compound	symmetry	case	experiment	functional	remark	result
rhombohedral Ge	#148	at a pressure of 8 GPa	-	PBE	-	density of states within about 0.2 eV of the Fermi level 0.129 states/eV per atom; enthalpy relative to the diamond structure 28.40 meV/atom
1T-TaSe2	P-3m1	-2.25% biaxial strain in the (0001) plane, other dimensions held	-	r2SCAN+rVV10	-	density of states within about 0.2 eV of the Fermi level 0.454 states/eV per atom; mean Fermi velocity 5.903 10⁵ m/s; energy relative to the unstrained cell 13.35 meV/atom; mean in-plane stress, positive in tension -4.290 GPa
hexagonal SnCu₃	#194	at a pressure of 3 GPa	-	LDA	doubtful: the k-mesh, or the interpolation on it, may be too coarse	density of states within about 0.2 eV of the Fermi level 0.291 states/eV per atom
rutile VO₂	#136	-	-	PBEsol	-	density of states within about 0.2 eV of the Fermi level 0.517 states/eV per atom; spin polarisation near the Fermi level 92.14 %; largest spin moment on one atom 0.829 μB
L12 NiFe₃	-	-	-	PBEsol	-	density of states within about 0.2 eV of the Fermi level 1.415 states/eV per atom; mean Fermi velocity 2.595 10⁵ m/s; spin polarisation near the Fermi level 15.70 %; shear modulus (Hill average) 98.32 GPa; Young's modulus (Hill average) 249.6 GPa; elastic constant C11 247.8 GPa
TiWO5	Amm2	-	-	r2SCAN+rVV10	-	density of states within about 0.2 eV of the Fermi level 0.054 states/eV per atom
tetragonal AlNdGe	#109	-	ordered moment = 3.03 μB (tetragonal LaPtSi type, for Nd, 1.5 K, single crystal neutron diffraction)	PBE	-	density of states within about 0.2 eV of the Fermi level 1.373 states/eV per atom; spin polarisation near the Fermi level 76.50 %; largest spin moment on one atom 3.096 μB
PdBi	Fm-3m	-	-	r2SCAN	-	density of states within about 0.2 eV of the Fermi level 0.496 states/eV per atom; mean Fermi velocity 11.08 10⁵ m/s